Computed values

| crystal | space group | system | experiment | theory | remark | result |
|---|---|---|---|---|---|---|
| PtCuAl4(11-20) | R-3m, no. 166 | 6.2 Å thick | - | PBE | - | density of states within about 0.2 eV of the Fermi level 0.418 states/eV per atom |
| Ru9Hg3BC2 | P-3m1, no. 164 | - | - | RPBE | - | magnetic moment 0.23 μB/atom |
| BVS4(100) | I-4, no. 82 | 10.1 Å thick | - | r2SCAN | - | electron affinity 5.29 eV |
| NaCl-type YAs(001) | - | 17.5 Å thick | - | PBE | - | work function 4.07 eV |
| rhombohedral LaAlO3 | - | - | density 6.51 g/cm³ (rhombohedral perovskite), a = 3.79 Å (rhombohedrally distorted perovskite, pseudo-cubic cell) | PBEsol | - | density 6.583 g/cm³; mean distance to the nearest neighbour 2.016 Å; lattice constant a 5.353 Å; lattice constant c 13.05 Å; mean distance from Al to its 6 nearest neighbours 1.899 Å |
| TaW2Mo | C2/c, no. 15 | - | - | PBEsol | - | formation energy -0.08 eV/atom |
| Pd2Ni3(001) | Immm, no. 71 | 13.3 Å thick | - | PBEsol | - | density of states within about 0.2 eV of the Fermi level 1.673 states/eV per atom; spin polarisation near the Fermi level -77.49 %; largest spin moment on one atom 0.818 μB |
| HfZrN(100) | Cmmm, no. 65 | 7.5 Å thick | - | r2SCAN | - | mean distance to the nearest neighbour 2.212 Å; distance between the film's outermost nuclei 6.495 Å; shortest distance between two atoms 2.149 Å |
| Sb4Se3Te3 | Cm, no. 8 | sheet, 2-layer stack | - | SevenNet-0+D3(BJ) (machine-learned potential) | - | cleavage energy 0.49 J/m2 |
| cubic Rb3Bi | Fm-3m | - | a = 8.98 Å (powder, X-ray diffraction), density 4.27 g/cm³ (cubic, X-ray density) | r2SCAN | - | lattice constant a 9.000 Å; density 4.240 g/cm³; mean distance to the nearest neighbour 3.897 Å; mean distance from Rb to its 8 nearest neighbours 3.897 Å |
| CaCdF4(101) | P4/mmm, no. 123 | 6.4 Å thick | - | PBE0@PBE | - | ionization potential 10.14 eV |
| ScLa2FeO6 | R-3, no. 148 | - | - | r2SCAN | not the ground state | largest spin moment on one atom 3.932 μB |
| CsRbClI(11-20) | R3m, no. 160 | 10.2 Å thick | - | vdW-DF-cx | - | ionization potential 4.91 eV |
| TaMo2(100) | Fmmm, no. 69 | 6.3 Å thick | - | PBEsol | - | work function 4.00 eV |
| BeZn5O6 | P31m, no. 157 | - | - | PBE | - | density 5.286 g/cm³; mean distance to the nearest neighbour 1.858 Å; lattice constant a 5.515 Å; lattice constant c 5.151 Å; mean distance from Be to its 4 nearest neighbours 1.692 Å; mean distance from Zn to its 4 nearest neighbours 2.003 Å |
| In5GaN3As3 | P31m, no. 157 | Ge atom occupying an In lattice site (GeIn) (3-fold site), 6.67% Ge doping | - | LDA | - | density of states within about 0.4 eV of the Fermi level 0.207 states/eV per atom |
| CrB-type ZrNi | - | - | a = 3.268, c = 4.101 Å (on the paper's own axes) | PBEsol | - | lattice constant a 3.256 Å; lattice constant b 9.870 Å; lattice constant c 4.018 Å; density 7.711 g/cm³; mean distance to the nearest neighbour 2.617 Å; shortest distance between two atoms 2.590 Å |
| NaBaBi | P-62m | (10-10) surface, 14.8 Å film | - | PBE+D3(BJ) | - | ionization potential 2.66 eV |
| ReNCl4 | I4, no. 79 | - | a = 8.267, c = 4.051 Å (crystal structure determination) | r2SCAN+rVV10 | - | lattice constant a 8.185 Å; lattice constant c 4.015 Å |
| SrGaSiH(11-20) | P3m1, no. 156 | 4.2 Å thick | - | HSE06@PBE | - | ionization potential 4.06 eV |
| ScAl5N6 | R3 | neutral N vacancy (site 1 of 4), 24-atom cell | - | r2SCAN | - | net spin moment of the cell 0.999 μB; largest spin moment on one atom 0.061 μB |
| Li4AgCl5(100) | I4/mmm, no. 139 | 7.5 Å thick | - | PBE | - | electron affinity 3.18 eV |
| SiGe7 | P3m1, no. 156 | - | - | PBEsol | - | lattice constant a 3.993 Å; lattice constant c 13.05 Å |
| Mg2Cd2HgTe2Se3 | P1, no. 1 | - | - | r2SCAN | - | electron effective mass 0.14 m_e |